CsKHCl (space group P4mm) (+2.4% uniaxial strain along [001], other dimensions held) was studied in PBEsol, where its m_e* equals 0.87 m_0. Within LDA, In2GaAlO6 (space group Cm) is found to have a calculated E_gap of 1.43 eV. Experimentally, NaInS2 (R-3m) has a band gap of 2.3 eV. NaInS2 (space group R-3m) was studied in HSE06@PBE, where its calculated E_gap equals 2.78 eV. Experimentally, unstrained ZnO (P63mc) has a band gap of 3.37 eV (powder, 10 K, photoluminescence). B4 zinc(II) oxide (+2% uniaxial strain along [11-20]) was studied in HSE06@PBE, where its calculated lowest direct bandgap equals 2.409 eV. Ti₄S₃Se₄Te (space group P3m1) was studied in LDA, where its calculated E_gap equals 0.00 eV. Experiment gives unstrained SrTiO3 (Pm-3m) a volume of 11.91 Å³/atom (diffraction). Within SevenNet-l3i5 (machine-learned potential), tausonite (STO) (+3% uniaxial strain along [111]) is found to have an average volume per atom of 12.5 Å3/atom. Within r2SCAN+D3(BJ), HgSnSiO (space group R3m) (remark: doubtful: it includes the strain energy of another functional's geometry) is found to have an enthalpy of formation of -0.18 eV per atom. Within PBE, Pb₂HfTiO₆ (space group P4/mmm) (started as P4/mmm) is found to have an enthalpy of formation of -2.39 eV per atom. Within PBEsol, a sheet of tungsten telluride (-0.8% biaxial strain in its plane) is found to have a mean nearest-neighbour distance of 2.709 Å, a thickness between the outermost atoms of 3.650 Å, a shortest center-to-vertex distance in the Te coordination polyhedron of 2.709 Å and a distance from tellurium to the furthest atom in its first coordination sphere of 2.709 Å. Cd2SeSO8 (space group Amm2) (+0.8% biaxial strain in the (001) plane) was studied in HSE06@PBE, where its calculated E_gap equals 3.86 eV. Eu₃La₃Ga₂O₁₀ (space group Fmm2) was studied in MACE-MPA-0 (machine-learned potential), where its enthalpy of formation equals -2.84 eV per atom. GaVTe4 (space group P-6m2) (on the lattice of AlVTe4) was studied in vdW-DF-cx, where its calculated E_gap equals 0.00 eV. Cu₃TeS₃Cl (space group R3m) (-0.8% biaxial strain in the (10-10) plane) was studied in PW91 (remark: doubtful), where its directional harmonic mean hole mass ⟨1/m_h*⟩⁻¹ equals 0.922 m_0. Within HSE06@PBE, GaAlAsSb (space group P3m1) (-1.6% biaxial strain in the (0001) plane) is found to have a calculated E_gap of 0.85 eV. Within PBEsol, CuInW₂O₈ (space group C2/c) is found to have a directional harmonic mean hole mass ⟨1/m_h*⟩⁻¹ of 1.579 m_0. Within PBE+D3(BJ), Hf3S4Se2 (space group P-3m1) (P-3m1 order with 33% unlike pairs) is found to have a directional harmonic mean hole mass ⟨1/m_h*⟩⁻¹ of 0.297 m_0. Ga₂AlBP₄ (space group Pm) (-4.5% biaxial strain in the (001) plane) was studied in GFN1-xTB (tight binding), where its average volume per atom equals 18.4 Å3/atom. Within HSE06@PBE, Mg₂ZnO₃ (space group P-3m1) (+1.6% uniaxial strain along [0001], other dimensions held) is found to have a calculated E_gap of 4.83 eV. Within LDA, Ga2AsBi (space group P-4m2) is found to have an average DOS within approximately ±0.2 eV of the Fermi level of 0.425 states/eV per atom. CdHgZnS3 (space group P3m1) was studied in r2SCAN+D4, where its calculated lowest direct bandgap equals 0.973 eV. In the lab, GeO2 (P42/mnm) shows a band gap of 4.68 eV (rutile, 10 K, optical absorption). rutile germania was studied in WC, where its calculated E_gap equals 1.54 eV. Within PBE, InBSeF₄ (space group F-43m) (remark: doubtful: it includes the strain energy of another functional's geometry) is found to have an enthalpy of formation of -1.87 eV per atom. Experimentally, unstrained CuGaS2 (chalcopyrite, I-42d) has a highest zone-centre phonon of 372 cm⁻¹ (Raman spectroscopy). Within LDA, copper gallium disulfide (space group P4/mmm) (+3% uniaxial strain along [001]) (remark: without LO-TO splitting) is found to have a highest-frequency Γ mode without LO–TO splitting of 293 cm^-1. Within MACE-MPA-0 (machine-learned potential), Y₂InN₃ (space group P-3m1) (remark: without LO-TO splitting) is found to have a highest-frequency Γ mode without LO–TO splitting of 504 cm^-1.